DFT results

When cubic BaZrO3 in #221 is calculated with PBEsol (remark: without LO-TO splitting), the maximum zone-center phonon frequency (no LO-TO splitting) is 500 cm^-1. When BaZrO3 (Pm-3m) is measured, the highest zone-centre phonon is 516 cm⁻¹ (cubic perovskite, single crystal, infrared reflectivity with Kramers-Kronig analysis). We ran HSEsol on hexagonal InGaS2 in #186 (on the lattice of InGaSe2) and found that its theoretical smallest valence-to-conduction band gap at the same k-point is 1.261 eV. We ran rSCAN on rock-salt NbC in Fm-3m and found that its near-Fermi-level density of states (DOS, window half-width ≈ 0.2 eV) is 0.351 states/eV per atom and its average Fermi velocity is 8.475 10⁵ m/s. When RuNiCu in I4mm is calculated with MACE-MPA-0 (machine-learned potential), the bulk modulus K is 193 GPa. We ran r²SCAN+D3(BJ) on WMo3S2Se6 in Cm (-1.5% biaxial strain in the (100) plane) and found that its theoretical bandgap energy is 1.0 eV. We ran MACE-MPA-0 (machine-learned potential) on tetragonal Ge2ZrTiO6 in #107 (remark: without LO-TO splitting) and found that its maximum zone-center phonon frequency (no LO-TO splitting) is 845 cm^-1. We ran PET-OMAD-S (machine-learned potential) on delta-MoN in #186 (-1.5% biaxial strain in the (0001) plane) and found that its E_strain is 7.520 meV per atom and its mean in-plane normal stress in the tension-positive convention is -8.445 GPa. When PtTe in P63/mmc is calculated with r²SCAN (remark: doubtful: it includes the strain energy of another functional's geometry), the relative energy E_rel (reference: R-3m structure) is 193.4 meV per atom.